CdMg4Te5(210) (space group I-4), atoms: as cut, against: water by r2SCAN+rVV10 → semilocal ionisation energy 5.25 eV, semilocal electron affinity 2.58 eV, margin for making hydrogen at pH 7 without a hybrid 1.45 eV, margin for making oxygen at pH 7 without a hybrid -0.01 eV, limiting margin for splitting neutral water without a hybrid -0.01 eV
SnBeK2Se4 (space group I-42m) by PBEsol → energy of formation -0.82 eV per atom
Pb3RhNi (space group Pnma) by PBEsol → shear modulus 31 GPa, Young's modulus 84 GPa
SnBi4Te7 (space group P-3m1) by rev-vdW-DF2 → energy of formation -0.24 eV per atom [experiment: formation enthalpy -255.8 kJ/mol (298 K, EMF)]
ZrHf7O16 (space group P1) by r2SCAN → energy of formation -3.77 eV per atom
WNaO3 (space group Pnma) by r2SCAN → density 7.38 g/cm³, energy above competing phases -1 meV/atom, cohesive energy 5.80 eV/atom, states at Fermi level 0.21 per eV per atom
HfTa3Ni2 (space group Fmm2), (101) surface, no spin by r2SCAN → surface energy 2.68 J/m²
AlAg2 (space group Cmcm) by r2SCAN → volume 16.4 Å³ per atom
SnZnLiSbO6 (space group Pnn2) by DD-r2SCANH with spin-orbit coupling → theoretical band gap 5.14 eV
Ir4Zr2Li3Te12 (space group P2/m) by r2SCAN+D4 → energy of formation -0.69 eV per atom
RbFeC2O6 (space group R3) by r2SCAN+U+rVV10 → bulk modulus 51 GPa
Mn5V3Si16(103) (space group I4/mmm) by r2SCAN → surface energy 1.92 J/m²
BaLaHOF2 (space group P4/nmm) by r2SCAN+rVV10 → volume 17.6 Å³ per atom
SnAu2Ba(10-13) (space group P63/mmc) by r2SCAN (remark: perhaps lowered by a distortion) → surface energy 0.57 J/m²
IrTbSi(301) (space group Pnma) by PBEsol → surface energy 1.74 J/m²
Sr6Cr2Ge3MoO18 (space group P-3m1) by HSE06 → theoretical band gap 2.22 eV
AcCu8In7O16 (space group C2/m) by HSE06 → volume 14.4 Å³ per atom
Cd2MgLi3Te3Br3 (space group Pmn21), substitutional Se impurity at the Br site (Se_{Br}) by the study of a defect (r2SCAN, against HSE06's band edges, with one trapped carrier's self-interaction removed) → defect's formation energy in mid-gap, under the growth that favours it 0.29 eV
Hf4Ge2N3(0001) (space group P-3m1) by r2SCAN → surface energy 1.29 J/m²
WNbY5O12(11-2) (space group C2) by r2SCAN → surface energy 1.06 J/m²
Ti2Co2SnTe (space group I-42d), (001) surface, no spin by r2SCAN → surface energy 2.06 J/m²
Mg3(PO4)2 (magnesium orthophosphate) (space group P21/c) by r2SCAN → bulk modulus 88 GPa [experiment: Mg3(PO4)2 (chopinite (Mg-sarcopside), Mg3(PO4)2-II, P21/c): bulk modulus 81.6 GPa (powder, 300 K, synchrotron energy-dispersive XRD)]
CaCu9In2 (space group P4/mbm), (001) surface by the study of adsorption in BEEF-vdW (on RPBE's structures) → spread of the adsorption energy of H over BEEF-vdW's ensemble 0.11 eV
CuNa15Si16O16N16 (space group P1) by HSE06 → theoretical band gap 4.94 eV